DFT results

## θ-Al2O3 (space group C2/m), +2% biaxial strain in the (001) plane
r2SCAN+D4 results
theoretical direct gap E_g,dir: 5.457 eV
experiment: unstrained Al2O3 (α, R-3c): band gap 8.8 eV (direct)

## Mg2Cd3Se5 (space group #119), ε_biax = +1% in the (001) plane, all other strains zero
HSE06 results
theoretical direct gap E_g,dir: 2.180 eV

## LiNb3O8 (space group #8), pressurized to 8 GPa
optB88-vdW results
theoretical direct gap E_g,dir: 2.516 eV
experiment: LiNb3O8 (P21/c) at ambient pressure: band gap 3.89 eV (powder, optical absorption edge)

## Cd2SrO3 (space group #164)
HSE12 results
theoretical direct gap E_g,dir: 2.641 eV

## BSi2P (space group #122), +2.4% [100] uniaxial strain, lateral dimensions fixed
r2SCAN50 results
theoretical direct gap E_g,dir: 2.866 eV

## TiSSe (space group Pnma)
HSE06 results
theoretical direct gap E_g,dir: 0.863 eV

## Ba2AgAuSb2 (space group #7), -0.5% [100] uniaxial strain
HISS results
theoretical direct gap E_g,dir: 0.686 eV
energy difference ΔE with respect to the unstrained lattice: 0.141 meV atom⁻¹
uniaxial stress (+ tensile, − compressive): -0.287 GPa

## 2-MnP4 (space group P-1), -2% biaxial strain in the (010) plane
DD-RSH-CAM results
theoretical direct gap E_g,dir: 1.878 eV
experiment: unstrained MnP4 (monoclinic 8-layer (8L), C2/c): band gap 0.28 eV (single crystal, thermal gap, twice the resistivity activation energy, resistivity vs temperature)